Computed values

MgBe2F6 (C2, #5) by a hybrid's calculation of manganese's light (HSE06 ΔSCF on r2SCAN+U's structure, scaled to measurement) → photon energy of Mn(II) emission 2.46 eV
Ti2Fe3Sb (P-3m1) by PBEsol → shear modulus G 77 GPa, Young modulus 205 GPa
InS (P-6m2) by rev-vdW-DF2 → magnetic moment 0.00 Bohr magnetons per atom
MgIn4ON4 (Pmc21, #26) by HSE06 → theoretical band gap 0.92 eV
Li3Ta2VO6 (Cmcm) by r²SCAN → volumetric mass density 8.09 g/cm^3, energy relative to competing phases -6 meV per atom, cohesive energy of the solid 6.12 eV atom⁻¹
Li12HgCd5S12 (C2) by r2SCAN+rVV10 → shear modulus G 21 GPa, Young modulus 52 GPa
Ca3CdZnAs2S2 (R3m), neutral S vacancy, S-rich by r2SCAN+rVV10 → defect formation energy 5.39 eV
Be4Sb2Te3 (I41/amd) by r2SCAN+rVV10 → formation energy per atom -0.28 eV atom⁻¹
ZnAl6As4Se4 (Pm, #6) by HSE06 → theoretical smallest direct gap 2.50 eV
Zn17Ti15N32 (P1, #1) by r²SCAN → shear modulus G 52 GPa, Young modulus 142 GPa
LiMn2FeO6 (C2/m, #12) by r2SCAN+U (remark: the magnetic order is undecided) → magnetic moment 0.10 Bohr magnetons per atom
Bi2O2(SO3) (P1) by HSE06 → theoretical smallest direct gap 3.82 eV